Simulation summary

Calculations on B₂NP [Pmc2₁] (+2.4% isotropic strain within the (001) plane) with DFT (PBEsol) yield an energy relative to the unstrained cell of 18.03 meV/atom and a mean in-plane stress, positive in tension of 13.58 GPa.

With DFT (PBEsol), we obtain for Au₃Ba₂Ga [Pmm2] a density of states within about 0.2 eV of the Fermi level of 0.548 states/eV per atom, a shear modulus (Hill average) of 17.75 GPa, a Young's modulus (Hill average) of 47.71 GPa, a Poisson's ratio (Hill average) of 0.344, a longitudinal speed of sound in a polycrystal of 2.788 km/s and a transverse speed of sound in a polycrystal of 1.360 km/s.

With WC, we obtain for InKSe₄TaTl [I222] an energy of mixing from KTl2TaSe4 and KIn2TaSe4 in the I-42m structure of -1.355 meV/atom.

With r2SCAN meta-GGA, we obtain for ordered HgS₀.₅Te₀.₅ [P4̄m2] (+1% isotropic strain within the (001) plane) an energy relative to the unstrained cell of 0.747 meV/atom and a mean in-plane stress, positive in tension of 0.388 GPa.

With r2SCAN meta-GGA, we obtain for Ba₃CaClSbTe₂ [Immm] an energy of formation of -1.93 eV/atom.

With M06-SX, we obtain for ordered Rb₀.₅K₀.₅ZnAs [P3̄m1] a calculated smallest direct gap of 1.004 eV.

Calculations on C₄Ru₂TiW [Pmm2] with HSE06 hybrid DFT yield a density of states within about 0.2 eV of the Fermi level of 0.193 states/eV per atom.

Calculations on Ba₂Zn₃ [Immm] (fixed Ca₂Zn₃ cell) with mBEEF yield a density of states within about 0.2 eV of the Fermi level of 0.494 states/eV per atom.

Calculations on C₂SiTi [P4̄m2] with HLE17 yield a mean electron mass of 0.60 m_e.

Calculations on CN₂Nb₃ [Amm2] with DFT (PBEsol) yield a phonon-limited resistivity at 300 K of 24.3 μΩ cm.

With HSE06 hybrid DFT, we obtain for Bi₂SnSr₂ [Cmc2₁] a calculated smallest direct gap of 0.515 eV.

With PET-MAD-S 1.6+D3(BJ) (machine-learned potential), we obtain for LiGeP [P3m1] a shear modulus (Hill average) of 26.00 GPa, a Young's modulus (Hill average) of 65.81 GPa, an elastic constant C11 of 124.4 GPa, an elastic constant C12 of 33.04 GPa, an elastic constant C13 of 20.02 GPa and an elastic constant C33 of 58.58 GPa.

Calculations on C₂N₂Nb₃V [P4/mmm] with PET-OMat-S (machine-learned potential) yield a lowest optical phonon at the zone centre (negative if imaginary) of -155.8 cm⁻¹.

Calculations on Mo₃N [P6₃22] with DFT (PBEsol) yield a resistivity from phonons at 300 K (in the basal plane) of 49.87 μΩ cm, a resistivity from phonons at 300 K (along c) of 44.82 μΩ cm, an electron-phonon coupling constant λ of 0.775 and an electrons' mean free path at 300 K of 2.382 nm.

Calculations on Ga₂Hf₃InIr₃Mg₃ [Imm2] with DFT (PBEsol) yield a volume of 16.5 Å³/atom.

Calculations on PbS2 [I4/mcm] (+3.6% uniaxial strain along [100], other dimensions held) with HSE06 hybrid DFT yield a calculated band gap of 0.53 eV.

Calculations on La3As2Bi [P-3m1] with DFT (PBEsol) yield an energy of formation of -1.36 eV/atom.

With rVV10, we obtain for hafnium triselenide [P2₁/m] (uniaxial [010] strain of -0.75%) a lowest optical phonon at the zone centre (negative if imaginary) of 43.53 cm⁻¹.

Calculations on ordered HfSb₀.₅As₀.₅Bi [P4mm] with revTPSS (remark: doubtful) yield a density of states within about 0.4 eV of the Fermi level of 0.274 states/eV per atom.

With r2SCAN meta-GGA, we obtain for MgVO3 [Cmcm] a mean electron mass of 2.34 m_e.

Calculations on CaMg₃Se₄ [Cm] (-3.6% uniaxial deformation along [010], cell otherwise fixed) with r2SCAN meta-GGA yield a calculated smallest direct gap of 3.320 eV.

With PET-OMAD-S (machine-learned potential), we obtain for rubidium hydrogen selenide [P2₁/m] a volume of 28.1 Å³/atom.

Calculations on Ca₃GaO [Pm3̄m] (-0.8% isotropic strain within the (001) plane) with r2SCAN meta-GGA (remark: doubtful: the k-mesh, or the interpolation on it, may be too coarse) yield a density of 3.174 g/cm³, a mean distance to the nearest neighbour of 2.571 Å, a longest distance from Ga to its first shell of neighbours of 3.373 Å and a strain normal to the (001) plane of 0.654 %.

With r2SCAN+D3(BJ)-ATM, we obtain for ordered ZnTe₀.₅Se₀.₅ [P4̄m2] a volume of 25.2 Å³/atom.

With BEEF-vdW, we obtain for CuPt-ordered In₀.₅Ga₀.₅P [R3m] a volume of 23.8 Å³/atom.

Calculations on ordered CuIn₀.₅Ga₀.₅S₂ [I4̄2m] with DFT (PBEsol) yield an energy of formation of -0.57 eV/atom.

With PET-MAD-S 1.6 (machine-learned potential), we obtain for Al₃Li₂Sr [P6/mmm] a volume of 20.8 Å³/atom.

Calculations on C₃GeSi₄ [I4̄2m] with PBEsol on HSE06 bands with spin–orbit coupling (remark: doubtful) yield an electron mobility at 300 K (mean over directions) of 2496 cm²/(V s), an electron mobility at 300 K (in the basal plane) of 2771 cm²/(V s), an electron mobility at 300 K (along c) of 1948 cm²/(V s), an electron mobility at 300 K (along the stress) of 1948 cm²/(V s), an electron mobility at 300 K (across the stress, on average) of 2771 cm²/(V s) and a hole mobility at 300 K (mean over directions) of 199.7 cm²/(V s).

With GLLB-SC, we obtain for AlBeGaTe₄ [I4̄] (+1.6% isotropic strain within the (001) plane) a calculated band gap of 1.84 eV.

Calculations on B2PSb [R3m] with BEEF-vdW yield a volume of 15.1 Å³/atom.

With DD-r2SCANH, we obtain for PbS₄Sr₃ [P4/mmm] a calculated smallest direct gap of 2.429 eV.

With PET-OMat-S (machine-learned potential), we obtain for rock-salt barium telluride a volume of 44.6 Å³/atom. In the lab, BaTe (Fm-3m) shows a volume of 42.62 Å³/atom (diffraction).